Simulation summary

Experimentally, Ag2WO4 (Fd-3m) has a band gap of 3.21 eV (powder, diffuse reflectance). When cubic Ag2WO4 (at the r2SCAN geometry) is calculated with B3LYP, the computed band-gap energy is 3.67 eV.
We ran rVV10 on TbVO4 in I41/amd (remark: 4f levels left out) and found that its computed band-gap energy is 2.80 eV.
Measurements on AlN (P63mc) find a band gap of 6.0 eV (direct). We ran B3LYP on AlN (at the r2SCAN geometry) and found that its computed band-gap energy is 6.22 eV.
We ran r²SCAN0 on NaFeO2 in Pna21 and found that its computed band-gap energy is 5.83 eV.
We ran HSE06 on ilmenite FeTiO3 in R-3 and found that its computed band-gap energy is 2.35 eV.
When orthorhombic K2CuNbS4 in Fddd (at the r2SCAN+rVV10 geometry) is calculated with r²SCAN0, the computed band-gap energy is 3.89 eV.
Experiment gives LiCaAlF6 (P-31c) an optical gap of 11.07 eV (VUV absorption edge at 112 nm). We ran rev-vdW-DF2 on LiCaAlF6 (LiCAF) and found that its computed band-gap energy is 7.76 eV.
As measured, PdTe2 (P-3m1) has a band gap of 0 eV (C6, a metal, no gap). When CdI2-type PdTe2 (at the r2SCAN+rVV10 geometry) is calculated with HSE06 with spin-orbit coupling, the computed band-gap energy is 0.00 eV.
Measurements on MnPSe3 (R-3) find an optical gap of 2.5 eV. We ran HSE06 on MnPSe3 in R-3 and found that its computed band-gap energy is 2.59 eV.
Experiment gives La3LuSe6 (Pnnm) a band gap of 1.26 eV (powder, diffuse reflectance). When La3LuSe6 in Pnnm (on the r2SCAN+rVV10 structure) is calculated with HSE06 with spin-orbit coupling, the computed band-gap energy is 0.92 eV.
When orthorhombic Ag2PdO2 in Immm (at the r2SCAN geometry) is calculated with DD-RSH-CAM with spin-orbit coupling, the computed band-gap energy is 1.15 eV.
We ran r²SCAN+D4 on beta-K2SO4-type Tl2SeO4 and found that its computed band-gap energy is 3.81 eV.
When YNiSb in F-43m (on the r2SCAN structure) is calculated with CAM-B3LYP, the computed band-gap energy is 2.53 eV.
Experimentally, VOCl (Pmmn) has a band gap of 2.0 eV. We ran G0W0@HSE06 on orthorhombic VOCl in Pmmn (cell and atomic positions from r²SCAN+U+rVV10) and found that its computed band-gap energy is 3.58 eV.
Experiment gives LiZnN (F-43m) a band gap of 1.91 eV (at an unstated temperature). When cubic LiZnN in F-43m is calculated with BLYP, the computed band-gap energy is 0.49 eV.
When monoclinic Pb7O4(BO3)Br3 in C2/c is calculated with B3LYP (remark: it relaxed far from the starting structure), the computed band-gap energy is 3.56 eV.
When double perovskite Ba2MgWO6 is calculated with AM05, the computed band-gap energy is 2.94 eV.
In experiments on Tl2SnS3 (C2/m), the band gap is 1.44 eV (indirect). We ran HSE06 on Tl2SnS3 in C2/m and found that its computed band-gap energy is 1.81 eV.
We ran HSEsol on anglesite (PbSO4) and found that its computed band-gap energy is 5.54 eV.
We ran BLYP on corundum-type Mg4Nb2O9 and found that its computed band-gap energy is 3.60 eV.
As measured, BeTe (F-43m) has a band gap of 2.8 eV (zinc blende, 300 K, indirect, optical reflection). When BeTe in F-43m (on the r2SCAN structure) is calculated with G0W0@HSE06, the computed band-gap energy is 3.34 eV.
In experiments on K3SmGa3B12S12I (P6322), the optical gap is 2.35 eV (diffuse reflectance). When hexagonal K3SmGa3B12S12I in P6_322 (at the r2SCAN geometry) is calculated with B3LYP (remark: 4f levels left out), the computed band-gap energy is 3.90 eV.
In experiments on In4Te3 (Pnnm), the band gap is 0.48 eV (In4Se3 type, orthorhombic, direct). We ran G0W0@HSE06 on In4Te3 in Pnnm (on the r2SCAN+rVV10 structure) and found that its computed band-gap energy is 0.66 eV.
When α-quartz-type GaAsO4 in P3_121 is calculated with HSE06, the computed band-gap energy is 5.44 eV.